Compound	Space group	Theory	Atomic volume [Å^3/atom]	experiment
UNi2Sn	No. 225	rSCAN	16.5	volume = 17.05 Å³/atom (diffraction)